When Ti$_2$CrIr$_2$NiAl$_2$ in P$\bar{4}$m2, #115 is calculated with PET-OMat-S (machine-learned potential), the formation energy is -0.73 eV/atom.

When SmCo3B in #221 (at the lattice parameters of SmRh3B) is calculated with SevenNet-l3i5 (machine-learned potential), the longitudinal wave velocity of the polycrystalline aggregate is 3.106 km/s, the aggregate shear-wave velocity V$_S$ is 1.738 km/s and the Θ$_D$ (elastic) is 232.1 K.

In experiments on C14H10 (P21) at ambient pressure, the highest zone-centre phonon is 3088 cm⁻¹ (295 K, Raman scattering). We ran r²SCAN+D3(BJ) on phenanthrene (C$_{14}$H$_{10}$) (at a pressure of 1.5 GPa) (remark: without LO-TO splitting) and found that its highest optical phonon frequency at Γ is 3233 1/cm.

We ran MACE-MPA-0 (machine-learned potential) on TiGa$_3$ in Pm$\bar{3}$m, #221 (in the TiAl$_3$ lattice) and found that its bulk modulus B$_0$ is 114 GPa.

We ran r2SCAN on AuAgS$_4$ in P2/c, #13 and found that its direction-averaged hole mass m$_h$ (harmonic mean) is 0.529 m_e.

We ran HSE06+D3 on ordered BBr$_{1.5}$I$_{1.5}$ in Pm, #6 (at a pressure of 4 GPa) and found that its maximum distance from I to its first-shell neighbors is 2.096 Å and its dilatation ΔV/V is -30.29 %.

We ran EAM (force field) on TaTiCo$_6$ in Pmm2, #25 (biaxially strained by +1% in the (001) plane) and found that its V/N is 12.5 Å³/atom.

Measurements on unstrained CrPt (P4/mmm) find an ordered moment of 2.2 μB (for Cr, neutron diffraction). When CrPt in Pmma (-3% biaxial strain in the (001) plane, other dimensions held) is calculated with BEEF-vdW, the DOS within ~0.4 eV of E$_F$ is 0.934 states/eV per atom and the largest atomic spin magnetic moment is 1.956 μ_B.

We ran r2SCAN on WC-type niobium(III) nitride in P$\bar{6}$m2, #187 ([1$\bar{1}$00], [0001] shear strain component = +2.25%) and found that its mean nearest-neighbor separation is 2.206 Å, its minimum distance from N to its nearest neighbors is 2.206 Å and its maximum distance from N to its first-shell neighbors is 2.256 Å.

When tantalum diarsenide in C2/m, #12 ([010], [001] shear strain component = +1.5%) is calculated with PBEsol, the E$_{strain}$ is 1.339 meV atom⁻¹ and the shearing stress is 1.621 GPa.

When Zn2Pb2AsP2Sb in P1 is calculated with PBEsol, the formation energy is 0.05 eV/atom.

We ran PBEsol on MgAg5Al4 in P4/mmm and found that its V/N is 16.5 Å³/atom.

We ran LDA on Fe2PtAlC in P4/mmm (remark: doubtful) and found that its V/N is 11.1 Å³/atom.

We ran HSE06 on Ba$_3$Sr$_3$Pb$_2$SbGe$_3$ in C2, #5 (biaxially strained by -2% in the (010) plane) and found that its calculated energy band gap is 0.00 eV.

Experimentally, unstrained GeO2 (rutile, P42/mnm) has a band gap of 4.68 eV (10 K, optical absorption). When alpha-cristobalite germanium(IV) oxide in P4$_1$2$_1$2, #92 (-2.4% uniaxial deformation along [110]) is calculated with GW (G0W0 from PBEsol), the calculated minimum direct band gap is 5.989 eV.

When K$_3$TaSeTe$_3$ in R3m, #160 (+0.5% uniaxial deformation along [0001]) is calculated with r2SCAN, the direction-averaged hole mass m$_h$ (harmonic mean) is 0.710 m_e.

In experiments on unstrained Fe2AlB2 (orthorhombic Fe2AlB2 type, Cmmm), the saturation moment per atom is 0.5 μB (powder, SQUID magnetometry). We ran r²SCAN+SOC on Fe$_2$AlB$_2$ in Cmmm, #65 (+3.6% uniaxial deformation along [100]) and found that its net magnetization is 0.59 μB per atom.

When ordered Sn0.5Ge0.5Se0.125S0.125Te0.75 in P-1 is calculated with HSE06, the calculated energy band gap is 0.43 eV.

When Ba2PdHg3Ga4 in P-4m2 is calculated with HSE12s, the DOS within ~0.2 eV of E$_F$ is 0.364 states/eV per atom.

We ran EAM (force field) on CoCu$_5$Pd$_3$ in Imm2, #44 (at a pressure of 5 GPa) and found that its V/N is 12.4 Å³/atom.

When Sn$_2$C$_3$ in R3m, #160 (at a pressure of 2 GPa) is calculated with MACE-MPA-0 (machine-learned potential), the V/N is 13.7 Å³/atom.

We ran LDA on Ca$_2$MnSbO$_6$ in C2/m, #12 (remark: not the ground state) and found that its net magnetization is 0.40 μB per atom.

We ran r2SCAN on RuGa$_2$ in Fddd, #70 and found that its V/N is 14.0 Å³/atom.

When Nb3Si2 in P4/mbm is calculated with N12, the V/N is 15.8 Å³/atom.

We ran HSE06+D3(BJ) on Na3PO4 in Pnma and found that its calculated energy band gap is 5.68 eV.

When NpRh$_2$Ge$_2$ in I4/mmm, #139 is calculated with r2SCAN, the V/N is 17.9 Å³/atom.

When WMo$_2$Se$_4$Te$_2$ in P3m1, #156 (+1.2% uniaxial deformation along [11$\bar{2}$0]) is calculated with rev-vdW-DF2, the m$_e$* is 0.73 m_e.

We ran r2SCAN on Ti6Co5Ni in Immm and found that its DOS within ~0.4 eV of E$_F$ is 0.716 states/eV per atom, its degree of spin polarisation around E$_F$ is 30.81 % and its largest atomic spin magnetic moment is 1.424 μ_B.

We ran PBEsol on Mg$_3$Ag$_2$P$_2$S in P4/mmm, #123 (at a pressure of 12 GPa) and found that its DOS within ~0.2 eV of E$_F$ is 0.404 states/eV per atom.

We ran PBEsol+DMFT on FeNi$_2$Ag in P4/mmm, #123 (in the FePd$_2$Ag lattice) and found that its maximum dynamically screened moment of a d shell in the paramagnetic state is 2.592 μ_B and its maximum instantaneous local moment of a d shell is 2.794 μ_B.

When ScSnN$_2$ in P4/mmm, #123 is calculated with TM, the V/N is 12.6 Å³/atom.

When Pd$_3$Co$_2$In$_2$ in C2/m, #12 (biaxially strained by +1.5% in the (100) plane) is calculated with r2SCAN, the DOS within ~0.2 eV of E$_F$ is 0.481 states/eV per atom, the degree of spin polarisation around E$_F$ is -35.02 % and the largest atomic spin magnetic moment is 1.929 μ_B.